Simulation summary

| Crystal | Case | Theory | Density of states within about 0.2 eV of the Fermi level [states/eV per atom] | Mean Fermi velocity [10⁵ m/s] | Spin polarisation near the Fermi level [%] | Largest spin moment on one atom [μB] | Energy relative to the unstrained cell [meV/atom] | Mean in-plane stress, positive in tension [GPa] | measured |
|---|---|---|---|---|---|---|---|---|---|
| L12-ordered CoPt₃ | (110) in-plane biaxial strain of +2% | PBEsol | 1.407 | 3.151 | -44.09 | 2.071 | 14.54 | 8.833 | unstrained CoPt3 (Pm-3m): ordered moment 1.64 μB (for Co, polarized neutron diffraction) |